Computed values

HSE06 gives ZrMo3O8 (space group P-3m1) a computed smallest direct band-gap energy Eg,dir of 1.76 eV. r²SCAN predicts that ScHf6TaGe16 (space group C2) has a ΔHf of -0.44 eV per atom. r²SCANh gives Ag8InAl6MoF32 (space group P-1) a computed bandgap of 2.14 eV. Measurements on Cu2MgSiS4 (Pmn21) find a volume of 18.83 Å³/atom (293 K, diffraction). HSE06 predicts that Cu2MgSiS4 (space group I-4) has an atomic volume of 19.0 Å3/atom. r²SCAN predicts that the YIn2(PO4)3 (110) surface (space group Imma) has a surface energy σ of 0.81 J m⁻². r²SCAN+D4 predicts that H2BPO5 (space group P1) has a shear modulus of elasticity of 31 GPa and an E of 71 GPa. r²SCAN+U gives BaPb2F6 (space group Immm) a ΔHf of -3.11 eV per atom. DD-RSH-CAM with spin-orbit coupling predicts that NaAlTe2 (space group I4/mcm) has a computed bandgap of 2.22 eV. r²SCAN+rVV10 gives laitakarite (Bi4Se3) (space group R-3m) a density ρ of 8.30 g/cm³, a formation energy ΔEcp relative to the most competing phases of 5 meV atom⁻¹, an E_coh of 2.92 eV per atom and a DOS at EF of 0.04 per eV per atom. As measured, SnS2 (P-3m1) has a formation enthalpy of -36.7 kcal/mol, or -0.53 eV/atom (298 K). r²SCAN+rVV10 gives SnS2 (space group R-3m) a ΔHf of -0.52 eV per atom. r²SCAN gives Nb15WC16 (space group Im-3m) a density ρ of 8.21 g/cm³, a formation energy ΔEcp relative to the most competing phases of 33 meV atom⁻¹, an E_coh of 7.65 eV per atom and a DOS at EF of 0.37 per eV per atom. HSE06+D3 gives BaSrAsF (space group P21/c) a ΔHf of -2.38 eV per atom. HSE06 predicts that Cu2MgHfO4 (space group Pnnm) has a computed bandgap of 3.60 eV. r²SCAN gives BaSiF6 (space group R-3m) a B0 of 63 GPa. r²SCAN predicts that CaAu3Ta9Nb2O30 (space group R3) has a ΔHf of -2.75 eV per atom. r²SCAN+rVV10 predicts that BaAg3Sb2 (space group C2/m) has an elongation of the Wulff shape of 1.08, a flatness of the equilibrium crystal habit of 1.14, an area fraction of the dominant facet family in the Wulff shape of 18 %, a mean specific surface energy of the Wulff polyhedron of 0.69 J m⁻², an energy of formation of a 5 nm nanocrystal of -0.318 eV per atom and a Wadell sphericity of the Wulff polyhedron of 0.94. Experiment gives Zn3N2 (anti-bixbyite, Ia-3) an optical gap of 1.49 eV (direct; sputtered polycrystalline film with about 5 at.% oxygen, Tauc plot). r²SCAN predicts that Zn3N2 (space group C2/m) has a computed bandgap of 0.00 eV. r²SCAN predicts that LuSiO2(BO3) (space group P2_1/c) has a shear modulus of elasticity of 44 GPa and an E of 106 GPa. the study of a defect (r²SCAN, against HSE06's band edges, with one trapped carrier's self-interaction removed) predicts that N on O's site in AgInSi2O6 (space group C2/c) has a defect formation energy for a midgap Fermi level, minimized over the allowed atomic chemical potentials of 4.86 eV. r²SCAN+rVV10 predicts that Sb(SO4)F3 (space group P213) has a ΔHf of -1.79 eV per atom. r²SCAN predicts that Lu3ThV4O12 (space group Pm) has a shear modulus of elasticity of 78 GPa and an E of 207 GPa. r²SCAN predicts that ZrTaWC3 (space group C2/m) has a B0 of 316 GPa. r²SCAN gives Ba4Ti8As8O3 (space group P4/mmm) a shear modulus of elasticity of 44 GPa and an E of 110 GPa. r²SCAN predicts that NbCoP (space group Pnma) has a net magnetization of 0.25 μB/atom. RPBE gives the (001) surface of ZrW3Zn (space group P4mm) an adsorption energy of atomic hydrogen at the GGA-RPBE level of -0.63 eV, an adsorption energy of atomic nitrogen at the GGA-RPBE level of -3.15 eV and a RPBE adsorption energy of H relative to that of N of 2.52 eV. r²SCAN gives interstitial oxygen in Ba5Sn2O9 (space group C2) an E_bind (single O interstitial) of 0.64 eV, a volume occupied by a single inserted O atom of 5.7 Å³ and a net cell magnetic moment change ΔM for one added O atom of 0.00 Bohr magnetons. r²SCAN+rVV10 predicts that the (111) surface of ZrPtPb (space group F-43m) has a surface energy σ of 1.75 J m⁻². r²SCAN predicts that Hg3PtAu2Ir2Te6 (space group Cmcm) has a net magnetization of 0.00 μB/atom. r²SCAN predicts that the Ni3AuN (11-20) surface (space group P6_3/mmc) (no spin) has an E_vac − EF of 4.96 eV. r²SCAN predicts that Mo2FeB2 (space group P4/mbm) has a net magnetization of 0.00 μB/atom. PBEsol predicts that Sc6Ta3C6S2Br (space group P-3m1) has a ΔHf of -1.15 eV per atom. r²SCAN predicts that MgTaAs2 (space group P6_3/mmc) has a ΔHf of -0.57 eV per atom.